Simulation summary

HISS predicts that Y2ZnFe3 [R-3m] (remark: doubtful; without LO-TO splitting) has a highest Γ-point phonon frequency of 212 1/cm.
DFT-PBEsol gives VRh$_2$Pt [Ama2] a density of states within about 0.2 eV of the Fermi energy of 0.751 states/eV per atom, an isotropic shear modulus μ (Hill approximation) of 132.1 GPa, a Young's modulus (Voigt–Reuss–Hill average) of 343.6 GPa, an isotropic Poisson ratio (VRH) of 0.301, a polycrystalline longitudinal sound velocity of 5.792 km/s and a transverse sound velocity v$_t$ of the polycrystalline aggregate of 3.093 km/s.
DD-r2SCANH predicts that ZnAl$_2$SiO$_6$ [R3] has a calculated smallest direct gap of 8.613 eV.
r2SCAN+D3(BJ)-ATM gives TlGaCl$_2$F$_4$ [C2/m] (remark: doubtful) a hole effective mass (harmonic mean over directions) of 1.293 m_0.
r2SCAN+D3(BJ) gives MoAs$_2$ [C2/m] (ε_[001] = +1.5%, uniaxial) an atomic volume of 16.8 Å³/atom. When unstrained MoAs2 (C2) is measured, the volume is 16.77 Å³/atom (diffraction).
hybrid DFT (HSE06) gives In$_3$Al$_4$P$_4$As$_3$ [R3m] a calculated E$_g$ of 1.55 eV.
AM05 predicts that Ca$_3$MgO [Pm$\bar{3}$m] has a density of states within about 0.2 eV of the Fermi energy of 0.598 states/eV per atom.
hybrid DFT (HSE06) predicts that ZrN [P$\bar{6}$2m] ((0001)-plane biaxial strain: +1.2%) has a lowest q = 0 optical phonon frequency ν$_{opt}$ (minus sign if imaginary) of 123.8 1/cm.
DFT-PBEsol predicts that wurtzite CdS [P6$_3$mc] (sheared by +0.75% between the [0001] and [1$\bar{1}$00] axes) has a strain energy E$_s$ of 0.068 meV per atom and a shear stress component of 0.113 GPa.
DFT (r2SCAN) gives Be$_2$Ge$_2$PBi$_3$ [C2] a mean bond length at the Bi site for 4-fold coordination of 2.640 Å.
DFT-PBEsol predicts that CdLaY [Cmcm] has a density of states within about 0.2 eV of the Fermi energy of 0.926 states/eV per atom, an isotropic shear modulus μ (Hill approximation) of 23.79 GPa, a Young's modulus (Voigt–Reuss–Hill average) of 60.44 GPa, an isotropic Poisson ratio (VRH) of 0.271, a polycrystalline longitudinal sound velocity of 3.388 km/s and a transverse sound velocity v$_t$ of the polycrystalline aggregate of 1.900 km/s.
hybrid DFT (HSE06) gives Sc2YAlN4 [P3m1] (remark: without LO-TO splitting) a highest Γ-point phonon frequency of 712 1/cm.
DFT-PBEsol gives SrCa$_2$O$_3$ [P$\bar{3}$m1] (remark: without LO-TO splitting) a highest Γ-point phonon frequency of 492 1/cm.
evGW0@r2SCAN gives InVO$_4$ [Cmcm] a calculated E$_g$ of 5.97 eV.
DFT-PBEsol predicts that NaLiAu$_2$Pb$_2$Te$_4$ [P2] (ε_[100] = -1%, uniaxial) has a lowest q = 0 optical phonon frequency ν$_{opt}$ (minus sign if imaginary) of 26.63 1/cm.
HSEsol predicts that Ag$_3$CuAu$_2$Sn$_2$ [Amm2] (same cell size and shape as Ag$_3$CuNi$_2$Sn$_2$) has a calculated E$_g$ of 0.00 eV.